{"compound": "Co2Mg2NiSe5", "space_group": "P-4m2, No. 115", "method": "DFT-r2SCAN", "ΔEf [eV atom⁻¹]": -0.73}
{"compound": "As2Mn2Sr", "space_group": "P-3m1, No. 164", "method": "DFT-r2SCAN", "ΔEf [eV atom⁻¹]": -0.93}
{"compound": "BeCoMnRh3", "space_group": "P4/nmm, No. 129", "method": "DFT-r2SCAN", "ΔEf [eV atom⁻¹]": -0.32}
{"compound": "Cl4CuMn", "space_group": "I-4m2, No. 119", "method": "r2SCAN+U", "ΔEf [eV atom⁻¹]": -1.11}
{"compound": "Sr2B2O5 (strontium pyroborate)", "space_group": "P4/nbm, No. 125", "method": "DFT-r2SCAN", "ΔEf [eV atom⁻¹]": -2.95}
{"compound": "CrMoO3", "space_group": "R-3, No. 148", "method": "DFT-HSE06", "ΔEf [eV atom⁻¹]": -2.02}
{"compound": "wurtzite manganese(II) oxide", "method": "PBE+U", "ΔEf [eV atom⁻¹]": -2.02, "expt.": "MnO (Fm-3m): formation enthalpy -385.2 kJ/mol (powder, tabulated thermochemical value)"}
{"compound": "Mn2Co13Be3Si2", "space_group": "I4/mmm", "method": "DFT-r2SCAN", "ΔEf [eV atom⁻¹]": -0.23}
{"compound": "O3-lithium chromium oxide", "method": "r2SCAN+U", "ΔEf [eV atom⁻¹]": -2.41}
{"compound": "Cl2KMn", "space_group": "P4/mmm, No. 123", "method": "r2SCAN+U", "ΔEf [eV atom⁻¹]": -1.51}
{"compound": "BCoFe", "space_group": "P4/mbm, No. 127", "method": "DFT-r2SCAN", "ΔEf [eV atom⁻¹]": -0.21}
{"compound": "Ca9O2Sb6", "space_group": "I4/m, No. 87", "method": "r2SCAN+rVV10", "ΔEf [eV atom⁻¹]": -1.65}
{"compound": "tetragonal lithium manganese(III) oxide", "space_group": "I4_1/amd, No. 141", "method": "r2SCAN+U", "ΔEf [eV atom⁻¹]": -2.16, "expt.": "formation enthalpy -836.3 kJ/mol"}
{"compound": "Sc2CBr", "space_group": "R-3m", "method": "DFT-r2SCAN", "ΔEf [eV atom⁻¹]": -1.18}
{"compound": "Cl6Cs2Mn", "space_group": "Fm-3m, No. 225", "method": "r2SCAN+U+rVV10", "ΔEf [eV atom⁻¹]": -1.71}
{"compound": "FeSi-type manganese monosilicide", "method": "DFT-r2SCAN", "ΔEf [eV atom⁻¹]": -0.33, "expt.": "formation enthalpy -60.2 kJ/mol"}
{"compound": "AlNi4Sc", "space_group": "P-6m2, No. 187", "method": "DFT-r2SCAN", "ΔEf [eV atom⁻¹]": -0.39}
{"compound": "NdCr2AsO", "space_group": "I41/amd", "method": "DFT-r2SCAN", "ΔEf [eV atom⁻¹]": -1.50}
{"compound": "Be2CoS3", "space_group": "I-4m2, No. 119", "method": "DFT-r2SCAN", "ΔEf [eV atom⁻¹]": -0.95}
{"compound": "Mn2NiTe", "space_group": "Cmme, No. 67", "method": "DFT-r2SCAN", "ΔEf [eV atom⁻¹]": -0.29}
{"compound": "AgFeO2 (silver ferrite)", "space_group": "I-42d, No. 122", "method": "r2SCAN+U", "ΔEf [eV atom⁻¹]": -1.08}
{"compound": "cubic perovskite strontium manganite", "method": "DFT-r2SCAN", "ΔEf [eV atom⁻¹]": -2.59}
{"compound": "CsCo2Se2", "space_group": "I4/mmm", "method": "DFT-r2SCAN", "ΔEf [eV atom⁻¹]": -0.60}
{"compound": "B3 lithium chloride", "method": "DFT-r2SCAN", "ΔEf [eV atom⁻¹]": -2.06, "expt.": "LiCl (Fm-3m): formation enthalpy -408.7 kJ/mol (298.15 K)"}
{"compound": "FeF3 (iron(III) fluoride)", "space_group": "R32, No. 155", "method": "r2SCAN+U", "ΔEf [eV atom⁻¹]": -2.63, "expt.": "FeF3 (R-3c): formation enthalpy -1020 kJ/mol"}
{"compound": "LaMn2Si2", "space_group": "I4/mmm", "method": "DFT-PBE", "ΔEf [eV atom⁻¹]": -0.53}
{"compound": "GaMn2SiY2", "space_group": "P4mm, No. 99", "method": "DFT-PBE", "ΔEf [eV atom⁻¹]": -0.43}
{"compound": "AlMnNi", "space_group": "P4/mmm, No. 123", "method": "DFT-r2SCAN", "ΔEf [eV atom⁻¹]": -0.41}
{"compound": "Heusler Co2MnSi", "space_group": "Fm-3m, No. 225", "method": "DFT-r2SCAN", "ΔEf [eV atom⁻¹]": -0.49, "expt.": "formation enthalpy -169 kJ/mol (at 298 K, by direct synthesis calorimetry)"}
{"compound": "Fe2TeO6", "space_group": "P42/mnm", "method": "r2SCAN+U", "ΔEf [eV atom⁻¹]": -1.51}
{"compound": "AlO4V2", "space_group": "Fd-3m, No. 227", "method": "DFT-r2SCAN", "ΔEf [eV atom⁻¹]": -2.83}
{"compound": "Ca2NBr (calcium nitride bromide)", "space_group": "R-3m, No. 166", "method": "DFT-r2SCAN", "ΔEf [eV atom⁻¹]": -1.65}